Computed values

crystal, symmetry, system, method, remark, result, experiment
β-HgS, -, -, hybrid DFT (HSE06), -, calculated minimum direct band gap 0.217 eV, "HgS (F-43m): optical gap = 0.54 eV (film, absorption edge from transmission and reflection)"
ScGa₂AlN₄, #82, -, DFT-LDA, -, CBM effective mass 0.41 m_e, -
YCuBC, #129, -, SOGGA11, -, mean atomic volume 13.2 Å³/atom, -
Li₂ScBiTe₄, #10, -, rMS-RPBEl, -, mean atomic volume 28.5 Å³/atom, -
Rb₂In₂PbSn, #99, applied [001]–[110] shear of +1.8%, OFR2, doubtful, density of states within about 0.2 eV of the Fermi energy 0.197 states/eV per atom, -
Al₄N₃P, #6, -, DFT (PBEsol), -, CBM effective mass 0.25 m_e, -
V₃Cu, #65, at 10 gigapascals, DFT (PBEsol), -, density of states within about 0.2 eV of the Fermi energy 0.850 states/eV per atom; mean carrier speed at the Fermi energy 3.453 10⁵ m/s, -
ordered AlP₀.₆As₀.₄, #8, -, DFT (PBEsol), doubtful, CBM effective mass 0.31 m_e, -
Ba₂Ca₂P₂O, #139, -, DFT (PBEsol), -, orientationally averaged effective hole mass (harmonic average) 0.229 m_e; Hill shear modulus 34.57 GPa; VRH Young's modulus 85.29 GPa; C11 116.3 GPa; C12 32.25 GPa, -
V₆PdSi, #200, -, PET-OMAD-S (machine-learned potential), -, bulk modulus K 196 GPa, -
CsRbPtH2, R3m, -, DFT (PBEsol), -, formation enthalpy -0.29 eV per atom, -
InGaAl₃N₅, #160, +3% isotropic strain within the (0001) plane, DFT (r2SCAN), -, lowest Γ-point phonon frequency excluding acoustic modes (imaginary reported as negative) 79.78 cm-1; directionally averaged lattice thermal conductivity κ_L at 300 K 59.49 W/m-K; κ_L perpendicular to c at 300 K 77.30 W/m-K; mean κ_lat of the monoisotopic crystal at T = 300 K 60.76 W/m-K, -
ZrVC₂, #194, -, BLYP, -, mean atomic volume 11.3 Å³/atom, -
MgZn2Se2Te, Cm, -, LMBJ, -, calculated minimum direct band gap 2.681 eV, -
ZnPbP₂, #122, -, DFT-LDA, -, mean atomic volume 22.6 Å³/atom, -
Ba₂OBrI, #12, with the lattice vectors of Sr₂OBrI, hybrid DFT (HSE06), -, calculated minimum direct band gap 4.340 eV, -
LiNaMoSe₄, #82, -, r2SCAN+D3(BJ), doubtful: it relaxed to a cell whose proportions differ from the given one's by over 8%, orientationally averaged effective hole mass (harmonic average) 1.732 m_e, -
ordered In₀.₅Ga₀.₅, #123, -, HSE12s, doubtful, mean carrier speed at the Fermi energy 16.80 10⁵ m/s, -
MoMnFeAl, P4mm, +2.4% biaxial strain in the (100) plane, HSEsol, -, mean atomic volume 12.5 Å³/atom, -
PtSn, #194, with the lattice vectors of TiSn, hybrid DFT (HSE06), -, density of states within about 0.2 eV of the Fermi energy 0.287 states/eV per atom; mean carrier speed at the Fermi energy 10.01 10⁵ m/s, -
K2TlInCl8, I-4, at 3 GPa, DD-r2SCANH, -, calculated bandgap 5.67 eV, -
SnGe2Si5, Pmm2, -2.4% biaxial strain in the (100) plane, mBJ, -, calculated bandgap 0.45 eV, -
CuYGeS₄, #82, -, DD-RSH-CAM, -, calculated minimum direct band gap 2.299 eV, -
Hf₂ZrVN₄, #187, -, TM, -, density of states within about 0.2 eV of the Fermi energy 0.538 states/eV per atom, -
ordered CdS₀.₂₅Se₀.₇₅, #6, "+1.6% (001) biaxial strain, out-of-plane dimension fixed", DFT (r2SCAN), -, calculated minimum direct band gap 1.073 eV, -
NaNbS₂, #194, -, DFT-LDA, -, mean atomic volume 16.9 Å³/atom, volume = 17.81 Å³/atom (diffraction)
In3GaBi4S4, P1, -, r2SCAN+D3(BJ), -, average distance from Ga to its 4 nearest neighbors 2.464 Å, -
MoIr2, Cmcm, -, hybrid DFT (HSE06), -, density of states within about 0.2 eV of the Fermi energy 0.430 states/eV per atom, -
PdCu, #123, with the lattice vectors of AuCu, PET-OMAD-S (machine-learned potential), without LO-TO splitting, ω_max(Γ) 192 cm-1, -
Rb2PdCl4, P4/mmm, -, DFT (PBEsol), -, theoretical density 3.164 g cm⁻³; average nearest-neighbor distance 2.594 Å; unit cell dimension a 7.144 Å; cell parameter along the c axis 4.311 Å; ⟨d⟩ from the Rb site to its 8 NNs 3.328 Å, "a = 7.27 Å (tetragonal, X-ray diffraction)"
InAlPSb, #8, -, revTPSS, doubtful: it includes the strain energy of another functional's geometry, formation enthalpy -0.16 eV per atom, -
SrZnInGe₂, #44, -, DFT (PBEsol), -, lowest Γ-point phonon frequency excluding acoustic modes (imaginary reported as negative) 60.79 cm-1; electron-phonon coupling strength λ 0.439; electronic mean free path ℓ at 300 K 8.775 nm, -